First-principles data

formula & symmetry & experiment & functional & mean atomic volume [Å3/atom] \\
\hline
YScAl$_2$O$_6$ & Pmc2$_1$, #26 & - & r²SCAN & 9.8 \\
YHf3N3 & R3m & - & r²SCAN & 14.0 \\
FeRh$_3$Bi$_{12}$ & R$\bar{3}$, #148 & - & DFT-LDA & 26.8 \\
rhombohedral lanthanum aluminate & R$\bar{3}$c, #167 & volume = 11.05 Å³/atom (diffraction) & r²SCAN & 10.9 \\
TiSbTe4 & C2/m & - & r²SCAN+rVV10 & 31.6 \\
NiHf2O6 & P21/c & - & r²SCAN+U & 10.5 \\
Ba$_5$TbTe$_3$ & P6$_3$/mmc, #194 & - & r²SCAN & 51.4 \\
BeGeN$_2$ & Pna2$_1$, #33 & - & r²SCAN & 9.2 \\
Sc$_2$MoO$_6$ & Pbcn, #60 & - & r²SCAN & 11.6 \\
Ti5MoC2N4 & P-3m1 & - & r²SCAN & 9.7 \\
MnTaTe2 & P3m1 & - & r²SCAN+rVV10 & 25.7 \\
Nb$_2$MoO$_6$ & Pbcn, #60 & - & r²SCAN & 11.4 \\
Mg5CrAs4 & R3m & - & r²SCAN+rVV10 & 20.3 \\
K$_2$TlBi$_2$F$_{10}$ & Pmmm, #47 & - & r²SCAN & 16.4 \\
MgCo$_2$P$_2$ & I4/mmm, #139 & - & r²SCAN+rVV10 & 12.6 \\
YC$_3$N$_5$ & Pbca, #61 & - & r²SCAN+rVV10 & 9.8 \\
Th$_2$IrH$_3$O$_2$ & I4mm, #107 & - & r²SCAN+rVV10 & 12.3 \\
Pt$_4$Si & Cmmm, #65 & - & r²SCAN & 15.6 \\
MnCoAl$_2$ & P4/mmm, #123 & - & r²SCAN & 12.5 \\
Co2BiYSe5 & P2_1/m, monoclinic & - & r²SCAN+rVV10 & 24.2 \\
MgNiGe$_3$As$_4$ & P2$_1$, #4 & - & r²SCAN+rVV10 & 19.7 \\
AlSiSe & R$\bar{3}$m, #166 & - & r²SCAN+rVV10 & 23.4 \\
ZnScNb$_2$N$_5$ & Cm, #8 & - & r²SCAN & 11.9 \\
Mg$_3$SiPN$_5$ & Pna2$_1$, #33 & - & r²SCAN+rVV10 & 10.7 \\
AlGeBi & Cc, #9 & - & r²SCAN & 29.1 \\
Ag$_2$AlBO$_4$ & P4$_2$/nnm, #134 & - & r²SCAN & 11.5 \\
YMo2N3 & P21/c & - & r²SCAN & 12.2 \\
γ-TiCu & P4/nmm & volume = 14.22 Å³/atom (diffraction) & r²SCAN & 14.1 \\
Hf$_2$TiNbGa$_2$ & P4$_2$/mmc, #131 & - & r²SCAN & 18.1 \\
Sr$_3$SnOSe$_4$ & Pca2$_1$, #29 & - & r²SCAN & 26.9 \\
Ta$_3$Pt$_4$C & P$\bar{1}$, #2 & - & r²SCAN & 14.9 \\
Sc$_2$Mn$_5$ & C2, #5 & - & r²SCAN & 16.9 \\